Computed values

[DFT (PBE)] TaK2Cl6 [Fm-3m]: density of states within about 0.2 eV of the Fermi level = 0.811 states/eV per atom
[LDA (VWN)] HgCu3NiCo3 [P-6m2], fixed Co3NiCu3Zn cell: density of states within about 0.2 eV of the Fermi level = 0.892 states/eV per atom, spin polarisation near the Fermi level = -58.13 %, largest spin moment on one atom = 1.392 μB
[MACE-MPA-0 (machine-learned potential)] MoZrN2 [P-3m1] (remark: without LO-TO splitting): top optical phonon = 478 cm-1
[PBE+D3(BJ)] GaTlTe2 [P-6m2]: density = 6.646 g/cm³, mean distance to the nearest neighbour = 2.738 Å, lattice constant a = 4.240 Å, lattice constant c = 16.99 Å, mean distance from the Tl site to its 4 nearest neighbours = 2.889 Å
[MACE-MPA-0 (machine-learned potential)] β-Ti (remark: doubtful: the cell is unstable against strain in DFT): elastic constant C11 = 71.17 GPa, elastic constant C12 = 94.94 GPa, elastic constant C44 = 31.87 GPa
[DFT (r2SCAN)] Ni2S3O9 [P63/m]: net moment = 0.00 μB/atom
[DFT (r2SCAN)] hexagonal HgO: computed smallest direct gap = 1.515 eV
[PBE+D3] Bi2ZnSr2 [Ibam]: volume = 33.9 Å³/atom
[r²SCAN+rVV10] Pt [Fm-3m]: volume = 15.2 Å³/atom; vs expt.: volume = 15.08 Å³/atom (diffraction)
[MACE-MPA-0 (machine-learned potential)] ordered Mg0.25Cd0.25Zn0.5O [Pm]: shear modulus (Hill average) = 31.98 GPa, Young's modulus (Hill average) = 87.32 GPa, Poisson's ratio (Hill average) = 0.365, longitudinal speed of sound in a polycrystal = 5.413 km/s, transverse speed of sound in a polycrystal = 2.495 km/s, elastic Debye temperature = 352.4 K
[DFT (PBEsol)] ordered In0.5Al0.5P0.5As0.5 [P3m1], (0001) biaxial strain, ε = +0.5% (remark: without LO-TO splitting): top optical phonon = 405 cm-1
[PET-OMAD-S (machine-learned potential)] ScAs [Fm-3m], fixed ScSb cell: longitudinal speed of sound in a polycrystal = 4.393 km/s, transverse speed of sound in a polycrystal = 2.775 km/s, elastic Debye temperature = 313.3 K